Simulation summary

hexagonal NbPd₂Al (space group P6₃/mmc, hexagonal) was studied in MS-PBEl (remark: doubtful: it includes the strain energy of another functional's geometry), where its formation energy equals -0.56 eV/atom.
Within SevenNet-l3i5 (machine-learned potential), fluorite-type PtAl2 (space group Fm-3m) is found to have a formation energy of -0.92 eV/atom. In experiments on PtAl2 (Fm-3m), the formation enthalpy is -252 kJ/mol (quoted from the de Boer and Pretorius compilations).
Within SevenNet-l3i5 (machine-learned potential), ZrTiNb4Cd2 (space group P-4m2) (1 + 1 superlattice) is found to have a formation energy of 0.07 eV/atom.
Within MACE-MPA-0 (machine-learned potential), CaPd2GeSi (space group I4mm) is found to have a formation energy of -0.76 eV/atom.
Within GGA-PBEsol, tetragonal TaNbV₂Cr₂ (space group P4̄m2, tetragonal) (superlattice period 2 + 2) is found to have a formation energy of -0.13 eV/atom.
Within r2SCAN meta-GGA, orthorhombic LaCuAuGaGe (space group Imm2, orthorhombic) (superlattice period 3 + 3) is found to have a formation energy of -0.62 eV/atom.
Cs2BiSbTe4 (space group Pm) (2 + 2 superlattice) was studied in HSE06 hybrid DFT, where its formation energy equals -0.62 eV/atom.
monoclinic SrNiCuAu (space group Pc, monoclinic) (superlattice period 2 + 2) was studied in GGA-PBEsol, where its formation energy equals -0.17 eV/atom.
Within r2SCAN meta-GGA, Mg2Ag2AsP (space group P4/nmm) (4 + 4 superlattice) is found to have a formation energy of -0.34 eV/atom.
orthorhombic HfV₂MoN₂ (space group Imm2, orthorhombic) was studied in r2SCAN meta-GGA, where its formation energy equals -0.87 eV/atom.
orthorhombic HfZrFeNi (space group Amm2, orthorhombic) was studied in GGA-PBEsol, where its formation energy equals -0.33 eV/atom.
Within HSE06 hybrid DFT, monoclinic Rb₂Al₂BiAsH₂ (space group Pm, monoclinic) (superlattice period 3 + 3) is found to have a formation energy of -0.42 eV/atom.